Simulation summary

Calculations on Y3LuO6 [#146] (+3.6% biaxial strain in the (0001) plane) with PBE yield a mean in-plane stress, positive in tension of 10.17 GPa.
Calculations on antifluorite Mg2Ge [Fm-3m] with PBEsol yield a longitudinal speed of sound in a polycrystal of 5.963 km/s, a transverse speed of sound in a polycrystal of 3.750 km/s and an elastic Debye temperature of 442.1 K. In experiments on Mg2Ge (Fm-3m), the Debye temperature is 363 K (300 K).
Calculations on B2 ruthenium aluminide with PBEsol yield a volume of 13.2 Å³ per atom. Experiment gives it a volume of 13.39 Å³/atom (diffraction).
Calculations on a sheet of SnPbSSe (-0.75% biaxial strain in its plane) with LDA yield a calculated smallest direct gap of 1.251 eV.
With r2SCAN, we obtain for Ga5ScN6 [#146] a mean electron mass of 0.22 electron masses.
With PBE, we obtain for pyrochlore gadolinium stannate (-4.5% biaxial strain in the (001) plane) a net moment of 1.27 μB per atom.
Calculations on Be5Fe2Al4 [#12] (+2.4% biaxial strain in the (001) plane) with PBE yield a density of states within about 0.4 eV of the Fermi level of 0.382 states/eV per atom, an energy relative to the unstrained cell of 11.60 meV/atom and a mean in-plane stress, positive in tension of 6.627 GPa.
Calculations on LaLuAl2O6 [#121] with HSE06@PBE yield a calculated band gap of 5.58 eV.
With r2SCAN, we obtain for an ultrathin sheet of NbSe2 (niobium diselenide) (+0.75% biaxial strain in its plane) a density of states within about 0.2 eV of the Fermi level of 0.916 states/eV per atom, an energy relative to the unstrained cell of 1.464 meV/atom and a mean in-plane stress, positive in tension of 0.940 N/m.
With PBEsol, we obtain for InGa4AlP6 [#146] a calculated smallest direct gap of 1.231 eV.
Calculations on Ta3AlC2 MAX phase (+1.5% biaxial strain in the (10-10) plane) with PBEsol yield a density of states within about 0.4 eV of the Fermi level of 0.203 states/eV per atom, an energy relative to the unstrained cell of 8.790 meV/atom and a mean in-plane stress, positive in tension of 7.091 GPa.
Calculations on Ti2NbAlC2 [P3m1] with PBE yield an energy of formation of -0.78 eV per atom.